DFT results

* MgSc2S4 [Fd-3m]: mBJ directional harmonic mean hole mass ⟨1/m_h*⟩⁻¹ 0.733 m_e
* CNb2P MAX phase, (11-20) facet, 6.5 Å thick film: rev-vdW-DF2 WF 4.5 eV
* Ag2PdSn [Pmmn], (100) surface, 9.4 Å film: PET-OMAD-S (machine-learned potential) surface energy per unit area 0.9 J m-2
* trigonal CdHgS3Zn [P3m1], (11-20) facet, 8.0 Å thick film: PBEsol surface energy per unit area 0.3 J m-2
* PtGe4 [P4/nbm]: PBEsol ΔH_f -0.2 eV/atom
* trigonal ordered Cd0.25Zn0.75O [P3m1], (11-20) facet, 8.2 Å thick film: MACE-MPA-0 (machine-learned potential) surface energy per unit area 0.7 J m-2
* Mg3Cd [Pm-3m], (111) surface, 10.0 Å film: r2SCAN average DOS within approximately ±0.2 eV of the Fermi level 0.421 states/eV per atom
* monoclinic AsB2N [Cm], (010) facet, 7.0 Å thick film: PBE E_vac − E_CBM 4.4 eV
* rhombohedral LaOF [R-3m], (0001) surface, 13.4 Å film: PW91 E_vac − E_VBM 5.6 eV
* RbO3Br [R3m], (11-20) surface, 9.2 Å film: PBE0@PBE calculated bandgap energy 6.6 eV
* PbAs2Se2Te2 [R-3m]: rVV10 unit-cell edge length a 4.151 Å, c-axis lattice parameter 40.16 Å, mass density 6.402 g/cm³, mean nearest-neighbor separation 2.918 Å, average spacing between adjacent layers 13.39 Å
* TiSi2C3 [P63mc]: r2SCAN unit-cell edge length a 3.146 Å, c-axis lattice parameter 15.73 Å
* hexagonal MoN2Zr [P-6m2], (11-20) facet, 4.5 Å thick film: MACE-MPA-0 (machine-learned potential) surface energy per unit area 1.4 J m-2
* TaV2Nb3C6 [C2/m]: PET-OMAD-S (machine-learned potential) volume 10 Å³/atom
* ScAlO3 [R3c], Ge substituting for Al, 1 in 8: r2SCAN0 calculated width of the largest electronic gap close to E_F 4.362 eV, calculated gap between the highest occupied and lowest unoccupied levels 2.333 eV, net spin magnetisation per cell 1 μB, maximum atom-resolved spin moment 0.387 μB
* orthorhombic F3HMgZn [Cmcm], (110) facet, 13.5 Å thick film: PBE E_vac − E_VBM 7.7 eV
* hcp Ni [P63/mmc]: WC net magnetization 0.6 μ_B/atom; vs observed: Ni (Fm-3m): saturation moment per atom = 0.605 μB (absolute saturation)
* AlB2-type YB2 [P6/mmm], under -1% of biaxial strain in the (0001) plane: LDA (VWN) average DOS within approximately ±0.4 eV of the Fermi level 0.366 states/eV per atom
* tetragonal palladium(II) selenide [P42/m]: PET-OMat-S (machine-learned potential) volume 20 Å³/atom; vs observed: PdSe (P42/mbc): volume = 19.50 Å³/atom (153 K, diffraction)
* Bi2Te3 [R-3m], sheet, 2 layers: HSE06 E_vac − E_VBM 5.2 eV; vs observed: Bi2Te3 (R-3m): ionisation energy = 5.3 eV (photoemission threshold)
* rhombohedral Cd2O6SnTi [R3]: BLYP (remark: doubtful) directional harmonic mean hole mass ⟨1/m_h*⟩⁻¹ 1.314 m_e
* tetragonal Co6MoTa [P4/mmm], neutral cobalt vacancy defect (next to 8 Co and 4 Mo), 32-atom host supercell: PBE (remark: doubtful) net spin magnetisation per cell 5.076 μB
* Ge5Si [P21], neutral Ge-on-Si antisite, 24-atom cell: PBEsol mean radial shift ⟨Δr⟩ of the defect's first neighbours (negative if inward) 0.036 Å, maximum host-atom displacement 0.038 Å
* orthorhombic silver sulphide [Cmcm]: r2SCAN (remark: doubtful: it relaxed to a cell whose proportions differ from the given one's by over 8%) volume 20 Å³/atom; vs observed: Ag2S (P21/c): volume = 18.93 Å³/atom (diffraction)